Task: estimate the PBEsol result for Fe2ScYCGe2 in #8.
Answer: computed band gap 0.00 eV

Task: estimate the PBEsol result for the (0001) Y2Se3 surface in #167 (9.6-Å-thick slab).
Answer: VBM depth below vacuum 6.63 eV

Task: estimate the HSE06 result for HfMgN2 in #43.
Answer: strong-absorption onset (α = 10 μm⁻¹) 4.715 eV, optical reflectivity at a wavelength of 589 nm 15.16 %, refractive index at 589 nm 2.275, imaginary part of the refractive index at 589 nm 0.000, refractive index at 193 nm 2.868 and imaginary part of the refractive index at 193 nm 1.240

Q: What does PBEsol give for a neutral O vacancy in ScTiO in P4/nmm (24-atom cell, from the pure elements)?
A: The formation enthalpy is 6.21 eV.

Task: estimate the r2SCAN result for Hf replacing Zr in ZrLi2K2Te4 in #5 (substituted fraction x = 1/4).
Answer: lattice parameter along the a axis 6.576 Å, b 14.55 Å, c-axis length 6.564 Å, average distance from the dopant site to its 4 nearest neighbors 2.715 Å and ΔV_atom/V_atom -0.092 %

Q: What does r2SCAN give for InMg2Ca8 in #44?
A: The average volume per atom is 36.1 Å³/atom.

Task: estimate the r2SCAN result for AuPdV in #15.
Answer: DOS within ~0.4 eV of EF 0.731 states/eV per atom

Task: estimate the PET-MAD-S 1.6 (machine-learned potential) result for Ga substituting for In in La4InTe3 in I4/mmm (1 in 4).
Answer: substitution energy E_sub -0.42 eV

Measurements on undoped AlCuSe2 (I-42d) find a band gap of 2.61 eV (diffuse reflectance).
Task: estimate the GW (G0W0@r2SCAN) result for Ni replacing Cu in chalcopyrite AlCuSe2 (25% Ni doping).
Answer: computed largest spacing between adjacent energy levels near the Fermi level 0.894 eV and computed electronic gap between occupied and empty levels 0.894 eV

Task: estimate the HSE06 result for a neutral Te-on-Cd antisite defect (site 4 of 6) in Cd2STe in #156 (36-atom host supercell).
Answer: computed largest spacing between adjacent energy levels near the Fermi level 1.031 eV and computed electronic gap between occupied and empty levels 1.031 eV

Q: What does r2SCAN give for the (110) InZnAuSc surface in #216 (9.4-Å-thick slab)?
A: The DOS within ~0.2 eV of EF is 0.450 states/eV per atom.

Task: estimate the PBEsol result for SnKBr3 in #63.
Answer: mh* (harmonic average over directions) 0.542 mₑ, shear modulus (VRH average) 7.26 GPa, polycrystalline Young's modulus (Hill) 19.38 GPa, Poisson's ratio (Voigt–Reuss–Hill average) 0.336 and longitudinal sound speed in the polycrystalline material 2.705 km s⁻¹

Q: What does HISS give for a (11-20) film of FrLuS2 (about 8 Å thick (on the ordered crystal's own axes))?
A: The CBM depth below vacuum is 1.53 eV.

Task: estimate the r2SCAN result for Ca replacing Mg (11-fold site) in CuAg2Mg4 in #166 (substituted fraction x = 1/16).
Answer: substitution energy E_sub 0.08 eV

Task: estimate the r2SCAN+rVV10 result for the (100) AlNiScN surface in #129 (6.6-Å-thick slab).
Answer: surface formation energy 1.88 J/m^2

Q: What does PBEsol give for a neutral Ag vacancy defect in FeAgI4 in #82 (30-atom host supercell) (remark: not the ground state)?
A: The total spin moment per cell is 24 Bohr magnetons and the maximum spin magnetic moment on a single atom is 3.444 Bohr magnetons.

Q: What does optB86b-vdW give for Ga4NbTiV4 in #83?
A: The DOS within ~0.4 eV of EF is 0.746 states/eV per atom.

Task: estimate the PBEsol result for Se replacing Cl in MnK2Cl6 in #225 (substituted fraction x = 1/24).
Answer: computed electronic gap between occupied and empty levels 0.000 eV

Task: estimate the r2SCAN+D3(BJ) result for a sheet of Zr2VSe6 in R-3 (1 layer).
Answer: net magnetic moment μ 0.12 Bohr magnetons per atom

Q: What does PBEsol give for NbRb2Br2I4 in #12?
A: The DOS within ~0.4 eV of EF is 0.735 states/eV per atom.

Q: What does r2SCAN give for the (100) Cd5S3Te2 surface in #44 (8.6-Å-thick slab)?
A: The surface formation energy is 0.32 J/m^2.

Task: estimate the PET-OMat-S (machine-learned potential) result for a neutral H interstitial in K3TeH in Pm-3m (40-atom cell, from the pure elements).
Answer: formation enthalpy 1.63 eV

Task: estimate the r2SCAN result for the (100) Ga4Sc2La surface in #71 (4.1-Å-thick slab).
Answer: surface formation energy 1.33 J/m^2

Task: estimate the PBEsol result for TaFeBa2O6 in #123 (remark: not the ground state).
Answer: DOS within ~0.4 eV of EF 0.209 states/eV per atom, spin polarization P close to the Fermi level -45.85 % and maximum spin magnetic moment on a single atom 3.262 Bohr magnetons

Q: What does PBEsol+DMFT give for a (110)-oriented film of NiCo4 (film thickness ~8 Å, {210}-oriented with respect to the parent cubic axes)?
A: The max. long-lived d moment (PM state) is 1.599 Bohr magnetons, the maximum instantaneous local moment of a d shell is 1.868 Bohr magnetons and the effective mass enhancement is 3.752.

Task: estimate the HSE06 result for Al2PtCo2IrTi2 in #115.
Answer: formation energy -1.06 eV per atom

Q: What does r2SCAN give for a neutral Ca-on-Pd antisite (next to 8 Ca and 6 Pd) in Ca5Pd4Au in P4/mmm (40-atom cell, from the pure elements)?
A: The formation enthalpy is 2.24 eV.

Task: estimate the r2SCAN+D3(BJ)-ATM+SOC result for As replacing Se in Hg2SSe in #122 (substituted fraction x = 1/10).
Answer: substitution energy E_sub 1.29 eV

Task: estimate the HSE06 result for a neutral Al-on-Cu antisite defect in AlZnCu2Te4 in #121 (32-atom supercell, referenced to the pure elements) (remark: doubtful: it includes the strain energy of another functional's geometry).
Answer: formation enthalpy -1.82 eV

Q: What does HSE06 give for Na2LaSbTe3S in Pm?
A: The formation energy is -1.13 eV per atom.

Task: estimate the GW (G0W0@r2SCAN) result for AgBC4N4 in #215.
Answer: strong-absorption onset (α = 10 μm⁻¹) 7.559 eV, optical reflectivity at a wavelength of 589 nm 4.308 %, refractive index at 589 nm 1.524, imaginary part of the refractive index at 589 nm 0.000, refractive index at 193 nm 1.736 and imaginary part of the refractive index at 193 nm 0.000

Task: estimate the PBEsol result for the (110) GaFe8 surface in #139 (6.0-Å-thick slab).
Answer: surface formation energy 3.05 J/m^2